Computed values

With HSE06+D3, we obtain for monoclinic silicon arsenide in C2/m a heat of formation of -0.09 eV atom⁻¹.
Calculations on RhEuSr₃O₆ in R3̄c with DFT-r2SCAN yield a heat of formation of -2.65 eV atom⁻¹.
Calculations on SnCa₂Ba₂SbF in Cmcm with DFT-r2SCAN yield a heat of formation of -1.73 eV atom⁻¹.
With DFT-PBE, we obtain for Ga₂Hg₅Te₈ in P4̄m2 a heat of formation of -0.17 eV atom⁻¹.
Calculations on Th₁₆As₂O₂₉ in I4̄2m (spin polarization neglected) with DFT-r2SCAN yield a heat of formation of -3.85 eV atom⁻¹.
With DFT-r2SCAN, we obtain for TmCuAs2 in I4/mmm a heat of formation of -0.89 eV atom⁻¹.
With DFT-r2SCAN, we obtain for Y2ScNi2 in R-3 a heat of formation of -0.32 eV atom⁻¹.
Calculations on PtRu₂Ho₃ in P3̄m1 with DFT-PBEsol yield a heat of formation of -0.65 eV atom⁻¹.
Calculations on sanmartinite (zinc tungstate) with r2SCAN+rVV10 yield a heat of formation of -2.18 eV atom⁻¹. Measurements on it find a formation enthalpy of -2.126 eV/atom (298 K, Kubaschewski's thermochemical tables).
Calculations on InAs₄O₆I in P6/mmm with r2SCAN+rVV10 yield a heat of formation of -1.15 eV atom⁻¹.
Calculations on AlMgNaF₆ in P312 with DFT-r2SCAN yield a heat of formation of -3.68 eV atom⁻¹.
With DFT-r2SCAN, we obtain for PtSi₃₉ in I4̄ (spin polarization neglected) a heat of formation of 0.01 eV atom⁻¹.
With DFT-r2SCAN, we obtain for Re₄₇Nb in P6̄2m a heat of formation of 0.01 eV atom⁻¹.
Calculations on ScPS in Pnma with DFT-r2SCAN yield a heat of formation of -1.57 eV atom⁻¹.
With DFT-PBE, we obtain for niobium trisulfide (NbS₃) in P1̄ (spin polarization neglected) a heat of formation of -0.80 eV atom⁻¹.
With r2SCAN+rVV10, we obtain for Cs3GaI4 in R3m (no spin) a heat of formation of -1.39 eV atom⁻¹.
With DFT-r2SCAN, we obtain for Cu₂YO₂Cl in Cmmm a heat of formation of -1.88 eV atom⁻¹.
Calculations on Sn₂PtNi in P3̄m1 with DFT-r2SCAN yield a heat of formation of -0.43 eV atom⁻¹.
Calculations on neodymium phosphate (NdPO₄) in C222 with DFT-r2SCAN yield a heat of formation of -3.21 eV atom⁻¹. Experimentally, NdPO4 (monazite, P21/c) has a formation enthalpy of -1965 kJ/mol (powder, 298.15 K, high temperature drop solution calorimetry).
Calculations on NiErB₄ in Pbam with DFT-r2SCAN yield a heat of formation of -0.61 eV atom⁻¹.
Calculations on AlPd₂Ac in R3̄m with DFT-r2SCAN yield a heat of formation of -0.90 eV atom⁻¹.
Calculations on Ba₃BO₃P in P6₃/mmc with r2SCAN+rVV10 yield a heat of formation of -2.54 eV atom⁻¹.
With DFT-r2SCAN, we obtain for LaAl3C3 in R3m a heat of formation of -0.25 eV atom⁻¹.
Calculations on Tm3Cu4Si4 in Immm with DFT-r2SCAN yield a heat of formation of -0.67 eV atom⁻¹.